| Crystal | Symmetry | System | Functional | Result | experiment |
|---|---|---|---|---|---|
| Ba6PbSnO2 | P4/mmm, tetragonal | - | SevenNet-0 (machine-learned potential) | volume 34.0 Å^3/atom | - |
| Cd2AsF | P-6m2, hexagonal | - | AM05 | lowest zone-centre optic mode frequency (negative when imaginary) -27.23 cm⁻¹ | - |
| brannerite-type ZnV2O6 | - | under 8 GPa | MACE-MPA-0 (machine-learned potential) | volume 10.7 Å^3/atom | ZnV2O6 (C2) at ambient pressure: volume = 11.07 Å³/atom (diffraction) |
| layered LiNiO2 | R-3m, rhombohedral | - | SCAN | density of electronic states g(E) within roughly 0.2 eV on either side of the Fermi level 0.510 states/eV per atom; average band velocity magnitude at E_F 1.859 10⁵ m/s; spin polarization ratio near the Fermi energy 100 %; maximum atom-resolved spin moment 1.035 μB | - |